Computed values

| Compound | Space group | System | Method | Remark | Result | experiment |
|---|---|---|---|---|---|---|
| ZrGeSb | P4/nmm, tetragonal | ε_[001] = +2%, uniaxial | DFT-PBEsol | - | volume 21 Å^3/atom | - |
| Al3NP2 | P3m1, trigonal | - | PET-OMat-S+D3(BJ) (machine-learned potential) | - | formation enthalpy -0.6 eV/atom | - |
| InAu3Sc4 | R-3m, rhombohedral | 3 GPa | DFT-PBEsol | - | volume 19 Å^3/atom | - |
| AlNi2 | Fd-3m, cubic | using the Ni2In cell parameters | DFT-HSE06 | doubtful: the run may have ended in a false, metastable or unconverged electronic or spin state; without LO-TO splitting | highest optical phonon frequency at Γ 392 1/cm | - |
| WRu2Ir | Ama2 | - | DFT-HSE06 | - | calculated VBM–CBM gap 0.0 eV | - |
| CaNiCuSi2 | I-4m2 | - | MS-B86bl | - | volume 16 Å^3/atom | - |
| 3R-MoS2 | R3m | +2% uniaxial strain along [1-100] | PET-MAD-S 1.6+D3(BJ) (machine-learned potential) | - | volume 18 Å^3/atom | unstrained MoS2 (R3m): volume 17.73 Å³/atom (diffraction) |
| Fe2SrS4 | I4/m, tetragonal | - | GW (G0W0 from r2SCAN) | - | calculated lowest direct bandgap 2.822 eV | - |
| HgHfCl6 | R-3 | +4.5% uniaxial strain along [0001] | DFT-HSE06 | - | calculated lowest direct bandgap 3.308 eV | - |
| CdAgPO4 | I-4 | - | DFT-r2SCAN | - | formation enthalpy -1.7 eV/atom | - |
| ZnMg3O4 | R-3m, rhombohedral | ε_[1-100] = +1.6%, uniaxial | DFT-r2SCAN | - | lattice thermal conductivity (κxx + κyy + κzz)/3 at room temperature 11.68 W/(m·K); phonon thermal conductivity perpendicular to the c-axis at room temperature 14.47 W/(m·K); c-axis κ_lat at room temperature 6.103 W/(m·K); isotopically pure lattice thermal conductivity κ_pure at room temperature, averaged over x, y and z 12.18 W/(m·K) | - |
| MoO3 | Pbcm | - | HISS | - | volume 14 Å^3/atom | MoO3 (Pnma): volume 12.68 Å³/atom (diffraction) |
| ScSr2O3Cl | P4/nmm, tetragonal | - | r2SCAN+D3(BJ)-ATM | - | volume 17 Å^3/atom | - |
| body-centered cubic metallic lithium | - | ε_[001] = +1.2%, uniaxial | HISS | - | volume 21 Å^3/atom | unstrained Li (Im-3m): volume 21.61 Å³/atom (293 K, diffraction) |
| SiGeCl4 | Pmn21, orthorhombic | under biaxial strain of +2% in the (100) plane | HISS | - | calculated lowest direct bandgap 3.299 eV | - |
| Ca6Se3O2 | C2/m | +0.5% biaxial strain in the (001) plane | DFT-r2SCAN | - | wavenumber of the lowest-lying optical phonon at the Brillouin zone centre (negative if imaginary) 61.31 1/cm | - |
| Al3InZn2O8 | R-3m, rhombohedral | - | DFT-PBEsol | - | volume 10 Å^3/atom | - |
| FeNbTi | Imma, orthorhombic | - | DFT-HSE06 | - | K0 185 GPa | - |
| Cu3BaB2 | P6/mmm, hexagonal | - | DFT-HSE06 | - | electronic density of states near the Fermi level (within about 0.2 eV) 0.274 states/eV per atom | - |
| CuInTe2 | I-42d | -1.5% biaxial strain in the (110) plane | BEEF-vdW | without LO-TO splitting | highest optical phonon frequency at Γ 161 1/cm | - |
| AlB2-type HfB2 | P6/mmm | +1.5% uniaxial strain along [11-20] | DFT-HSE06 | - | electronic density of states near the Fermi level (within about 0.2 eV) 0.089 states/eV per atom; strain energy Es 4.044 meV/atom; uniaxial stress σ (positive in tension) 8.783 GPa | - |
| germanium(IV) sulfide | P42/nmc, tetragonal | - | DD-RSH-CAM | - | calculated lowest direct bandgap 2.939 eV | - |
| Zn3Pd2NiRh3Al3 | Imm2, orthorhombic | - | MACE-MPA-0 (machine-learned potential) | doubtful: the cell and its end members may not have kept one structure | mixing enthalpy with respect to F-43m AlRhPdZn and F-43m AlRhNiZn -0.431 meV/atom | - |
| copper(III) fluoride | R-3c, rhombohedral | under biaxial strain of +1.2% in the (10-10) plane | DFT-r2SCAN | - | strain energy Es 0.972 meV/atom; average in-plane stress (σxx + σyy)/2 (tensile > 0) 1.213 GPa | - |
| PtCo4Sc5 | P4/mmm, tetragonal | - | PBEsol+DMFT | - | largest persistent d-electron local moment in the paramagnet 0.348 μ_B; largest unscreened (instantaneous) d-shell local moment 1.440 μ_B; m*/m_band 1.603 | - |
| Ga2AgNaS4 | I-42m, tetragonal | - | r2SCAN+D3(BJ) | doubtful: it includes the strain energy of another functional's geometry | formation enthalpy -0.9 eV/atom | - |
| lutetium orthovanadate | Cmcm, orthorhombic | - | DFT-PBEsol | - | static dielectric constant κ 12 | - |
| AgLuFr2Br6 | Fm-3m, cubic | - | r2SCAN+D3(BJ)-ATM | - | wavenumber of the lowest-lying optical phonon at the Brillouin zone centre (negative if imaginary) 25.49 1/cm; average high-frequency dielectric constant 3.477; n_avg (long-wavelength limit, mean over directions) 1.865; double refraction (ne − no) 0.000 | - |
| TaNbCN | R3m | - | DFT-r2SCAN | - | lattice constant a 3.144 Å; c lattice constant 15.47 Å; theoretical density 11.28 g/cc; avg. NN distance rNN 2.187 Å | - |
| AlNb3C | Pm-3m, cubic | - | HSEsol | - | calculated VBM–CBM gap 0.0 eV | - |
| IrPtCu6 | P4/mmm | - | PET-MAD-S 1.6 (machine-learned potential) | - | G_VRH 74.34 GPa; modulus of elasticity (Hill average) 194.7 GPa; C11 223.2 GPa; C12 145.2 GPa; C13 142.2 GPa; C33 228.0 GPa | - |
| CdBa2TeO6 | R-3, rhombohedral | under biaxial strain of +1.2% in the (0001) plane | DFT-r2SCAN | without LO-TO splitting | highest optical phonon frequency at Γ 709 1/cm | unstrained CdBa2TeO6 (Fm-3m): highest zone-centre phonon 745 cm⁻¹ (powder, Raman) |